## LiLaOS (P4/nmm)
GGA-PBEsol results
mean atomic volume: 17.0 Å^3/atom

## Sc2ZrPdCu2Al3 (Amm2, orthorhombic)
HSE06 results
remark: doubtful: it relaxed to a cell whose proportions differ from the given one's by over 8%
mean atomic volume: 17.1 Å^3/atom

## In2AsBi (I-42d, tetragonal)
HISS results
mean atomic volume: 32.3 Å^3/atom

## Ti3Mo2Al (P4/mmm, tetragonal)
OFR2 results
mean atomic volume: 15.8 Å^3/atom

## PrOF (P4/nmm, tetragonal)
HSE06 results
mean atomic volume: 13.3 Å^3/atom

## Sc2Se (P4/nmm)
r²SCAN results
mean atomic volume: 22.2 Å^3/atom

## MgPd2Cd3 (P6/mmm)
HSEsol results
mean atomic volume: 19.7 Å^3/atom

## Hf3SnH (Pm-3m, cubic)
HSE06 results
mean atomic volume: 17.5 Å^3/atom

## Li3AgTe (P63/m, hexagonal)
GGA-PBEsol results
mean atomic volume: 21.7 Å^3/atom

## Pb2SnSTe2 (P3m1)
r2SCAN+rVV10 results
mean atomic volume: 30.6 Å^3/atom

## AgCu2Ga (P-6m2, hexagonal)
mBEEF results
mean atomic volume: 13.9 Å^3/atom

## CsB2NbO6 (R-3m, rhombohedral)
r2SCAN+D3(BJ)-ATM results
mean atomic volume: 14.1 Å^3/atom
measured: CsB2NbO6 (Pmn21): volume = 14.58 Å³/atom (diffraction)